{"formula": "monoclinic KCr₃As₃", "sg": "P2₁/m, no. 11", "xc": "r²SCAN", "total magnetic moment per atom [μ_B/atom]": 0.00}
{"formula": "BiBO3", "sg": "R3m", "xc": "r²SCAN", "total magnetic moment per atom [μ_B/atom]": 0.00}
{"formula": "monoclinic Li₂Mn₃O₇", "sg": "C2/m, no. 12", "xc": "PBE+U", "largest site-resolved magnetic moment [μ_B]": 2.83, "saturation magnetization [T]": 0.00, "energy advantage of parallel spin alignment over the best alternative arrangement [meV per magnetic atom]": -15}
{"formula": "La3Re2N7", "sg": "Cmmm", "xc": "r²SCAN", "mass density [g/cm3]": 8.76, "energy above the convex hull of competing phases [meV/atom]": 201, "cohesive energy (E_coh) [eV/atom]": 5.92, "DOS at the Fermi level [per eV per atom]": 0.18}
{"formula": "LiNbO3-type iron(II) titanate", "xc": "a test of r²SCAN's magnetic order (no splitting calculated)", "average altermagnetic spin splitting (HSE06) [eV]": 0.000}
{"formula": "KMn4AsSe3", "sg": "I-4m2", "xc": "r²SCAN", "largest site-resolved magnetic moment [μ_B]": 4.02, "saturation magnetization [T]": 0.00, "energy advantage of parallel spin alignment over the best alternative arrangement [meV per magnetic atom]": -429.3}
{"formula": "rhombohedral Ta₂CCl₂", "sg": "R3̄m, no. 166", "case": "no spin", "xc": "r²SCAN+rVV10", "formation energy [eV/atom]": -1.06}
{"formula": "monoclinic NaZrO(AsO₄)", "sg": "C2/c, no. 15", "xc": "r²SCAN+rVV10", "bulk modulus [GPa]": 76}
{"formula": "NiAl", "sg": "P213", "xc": "PBE", "V/N [A^3/atom]": 12.4, "measured": "NiAl (Pm-3m): volume 11.96 Å³/atom (diffraction)"}
{"formula": "rhombohedral ordered UAs₀.₅P₀.₅", "sg": "R3̄m, no. 166", "xc": "PBEsol", "ΔE(f → empty bands) in the Hubbard-I limit [eV]": 3.8}
{"formula": "monoclinic CuZrCl₆", "sg": "C2, no. 5", "xc": "r²SCAN+rVV10", "formation energy [eV/atom]": -1.64}
{"formula": "cubic MnRhPdSb", "sg": "F4̄3m, no. 216", "xc": "r²SCAN", "formation energy [eV/atom]": -0.42}
{"formula": "PbSO4", "sg": "P-3m1", "xc": "PBE", "total magnetic moment per atom [μ_B/atom]": 0.00}
{"formula": "rhombohedral Cs₄CaNi₃F₁₂", "sg": "R3̄m, no. 166", "xc": "r²SCAN", "mass density [g/cm3]": 4.84, "energy above the convex hull of competing phases [meV/atom]": -12, "cohesive energy (E_coh) [eV/atom]": 4.36}
{"formula": "L12 Pd3Sn", "sg": "Pm-3m", "xc": "PBE", "formation energy [eV/atom]": -0.50}
{"formula": "hexagonal RbVCl₃", "sg": "P6₃/mmc, no. 194", "xc": "PBE", "mass density [g/cm3]": 3.02, "energy above the convex hull of competing phases [meV/atom]": -48, "cohesive energy (E_coh) [eV/atom]": 3.68}